Formula & Symmetry & Functional & Remark & Result & experiment \\
\hline
orthorhombic LaNi & Cmcm, orthorhombic & revTPSS & - & a-axis lattice constant 3.821 angstrom; lattice parameter b 10.718 angstrom; c-axis length 4.303 angstrom & a = 3.907, b = 10.81, c = 4.396 Å (on the paper's own axes) \\
galaxite (MnAl$_{2}$O$_{4}$) & - & revPBE+D3 & D3 may have made this false & a-axis lattice constant 8.207 angstrom & a = 8.258 Å (galaxite, spinel, 298 K, X-ray diffraction) \\